Simulation summary

1. Ca3Mg3Ga8 (space group Immm, orthorhombic): r2SCAN absorption cross section per unit volume of a small sphere in water from 400 to 700 nm 10 μm²/μm³, absorption cross section per unit volume of a small sphere in water from 700 to 1350 nm 4.4 μm²/μm³
2. RbAg2FeV2O8 (space group P-3, trigonal): HSE06 maximum magnitude of the atomic-sphere moment μ(Fe) 4.08 μ_B; vs experimental value: ordered moment = 3.3 μB (for Fe, 1.5 K, neutron powder diffraction)